compound & space group & system & theory & remark & result & measured \\
\hline
MgZn$_{4}$O$_{5}$ & R$\bar{3}$m & [0001]–[11$\bar{2}$0] shear strain: +1.12% & PBE+D3(BJ) & - & calculated smallest direct gap 1.326 eV & Zn0.8Mg0.2O (alloy, Fm-3m): smallest direct gap 4.73 eV (film, abstract says band gap) \\
rocksalt YN & Fm$\bar{3}$m & - & HSE & - & calculated smallest direct gap 1.592 eV & smallest direct gap 1.45 eV (powder, optical absorption edge) \\
Al$_{2}$Ga$_{2}$PAs$_{3}$ & Pm & - & LDA & - & calculated band gap 1.24 eV & - \\
WPtS$_{4}$ & C2/m & under an applied pressure of 3 GPa & HSE03 & - & calculated smallest direct gap 0.747 eV & - \\
GeSi$_{4}$C$_{5}$ & I$\bar{4}$ & - & MACE-MPA-0 (machine-learned potential) & - & bulk modulus B 206 GPa & - \\
TaNb$_{2}$Co$_{3}$ & P4/mmm & magnetic ordering: ferromagnetic & r²SCAN & - & total magnetic moment per atom 0.92 μB/atom & - \\
orthorhombic perovskite SrHfO$_{3}$ & Pnma & - & WC & - & calculated smallest direct gap 4.198 eV & SrHfO3 (Pnma): band gap 6.1 eV (film, spectroscopic ellipsometry) \\
NaGe$_{2}$N$_{3}$ & Cmc2$_{1}$ & -1.5% [010] uniaxial strain & MACE-MPA-0 (machine-learned potential) & - & strain energy 1.550 meV atom⁻¹; longitudinal stress in uniaxial tension (+) or compression (−) -2.668 GPa & - \\
Sr2LaNbO6 & P4/mmm & - & SevenNet-l3i5 (machine-learned potential) & - & lowest optical phonon frequency at Γ (imaginary shown as negative) -315.4 1/cm & - \\
W2Mo2SSe7 & Cm & +1.5% biaxial strain in the (100) plane & GFN1-xTB (tight binding) & - & calculated smallest direct gap 1.269 eV & - \\
GdV$_{2}$Ge$_{2}$ & I4/mmm & - & PET-OMat-S (machine-learned potential) & - & formation energy -0.53 eV atom⁻¹ & - \\
Cd4Zn4STe7 & Cm & - & Stillinger-Weber (force field) & - & bulk modulus B 54 GPa & - \\
Al$_{6}$P$_{5}$As & P$\bar{4}$m2 & under an applied pressure of 4 GPa & PBE+D3(BJ) & - & cell volume per atom 20.0 Å³/atom & - \\
HfSnO$_{4}$ & I4$_{1}$/amd & - & GGA-PBEsol & without LO-TO splitting & ω$_{max}$(Γ) 838 1/cm & - \\
GaVS$_{4}$ & Cmmm & - & GGA-PBEsol & - & volumetric mass density 3.763 g/cm3; mean nearest-neighbor separation 2.318 Å; lattice parameter a 7.838 Å; b lattice parameter 8.287 Å; unit-cell parameter c 3.381 Å; average distance from the S site to its 3 nearest neighbors 2.361 Å & - \\
petedunnite (CaZnSi$_{2}$O$_{6}$) & - & - & GGA-PBEsol & - & cell volume per atom 11.1 Å³/atom & volume 11.10 Å³/atom (298 K, diffraction) \\
Ga$_{3}$AlN$_{4}$ & Pm & +2% biaxial strain parallel to (001) & GGA-PBEsol & - & calculated smallest direct gap 2.058 eV & Ga3AlN4 (alloy, P63mc): band gap 3.95 eV (film, 106 nm, 300 K, spectroscopic ellipsometry) \\
ScIn2GaN4 & Cm & - & GGA-PBEsol & - & minimum distance from Sc to its nearest neighbors 2.055 Å; distance from Sc to its farthest first-shell neighbor 2.133 Å & - \\
LaGdO$_{2}$S & P3m1 & +3% [11$\bar{2}$0] uniaxial strain & MACE-MPA-0 (machine-learned potential) & - & strain energy 6.123 meV atom⁻¹; longitudinal stress in uniaxial tension (+) or compression (−) 3.482 GPa & - \\
rutile-type IrO$_{2}$ & - & +1% [001] uniaxial strain & PET-OMAD-S (machine-learned potential) & - & strain energy 1.749 meV atom⁻¹; longitudinal stress in uniaxial tension (+) or compression (−) 5.096 GPa & - \\
BeO & F-43m & -1.6% biaxial strain in the (111) plane & Tersoff (force field) & - & strain energy 6.677 meV atom⁻¹; avg. in-plane stress (+ = tension) -9.264 GPa & - \\
LiTl$_{2}$Bi$_{3}$Se$_{6}$ & C2/m & +1.5% biaxial strain in (010), no Poisson relaxation & GGA-PBE & - & mean nearest-neighbor separation 2.990 Å; minimum distance from Tl to its nearest neighbors 3.223 Å; distance from Tl to its farthest first-shell neighbor 3.312 Å & - \\
SrPbPBr & Pmm2 & - & GGA-PBEsol & doubtful: the gap is so narrow that the bands may be crossed or inverted & calculated band gap 0.13 eV & - \\
GeSi$_{7}$ & Amm2 & -0.5% [001] uniaxial strain & HSE & - & calculated smallest direct gap 1.242 eV & - \\
Ni$_{6}$GeSi & P4/mmm & -2% biaxial strain parallel to (001) & GGA-PBE & doubtful: the average over energy may be far from the value at the Fermi level itself, and can even change the other way & mean density of states in a window of roughly ±0.2 eV centred on E$_{F}$ 0.448 states/eV per atom & - \\
wurtzite AlSb & P63mc & +1.5% biaxial strain in the (0001) plane & MS2 & - & calculated band gap 1.23 eV & unstrained AlSb (phase not stated): band gap 1.6 eV (indirect, conduction minimum near X) \\
Sr$_{3}$Nb$_{2}$TiO$_{9}$ & P$\bar{3}$m1 & -0.75% [0001] uniaxial strain & GGA-PBEsol & - & mean density of states in a window of roughly ±0.4 eV centred on E$_{F}$ 0.216 states/eV per atom; strain energy 0.504 meV atom⁻¹; longitudinal stress in uniaxial tension (+) or compression (−) -1.544 GPa & - \\
β-GaSe & - & [1$\bar{1}$00]–[0001] shear strain: +1.12% & LDA & - & calculated smallest direct gap 0.816 eV & unstrained GaSe (P63/mmc): smallest direct gap 1.97 eV (powder, diffuse reflectance) \\
Lu2YAl3O9 & Cmmm & - & GGA-PBE & - & electron effective mass 0.47 m₀ & - \\
MnCoB$_{8}$ & P2/m & +1.5% biaxial strain parallel to (001) & GGA-PBE & - & cell volume per atom 7.4 Å³/atom & - \\
ZnP$_{4}$ & P2$_{1}$/c & - & r²SCAN & - & average distance from the Zn site to its 6 nearest neighbors 2.624 Å & - \\
Nb$_{2}$Se$_{3}$Te & P$\bar{3}$m1 & P$\bar{3}$m1 configuration, 5% heteroatomic pairs & PBE+D3(BJ) & - & cell volume per atom 21.7 Å³/atom & - \\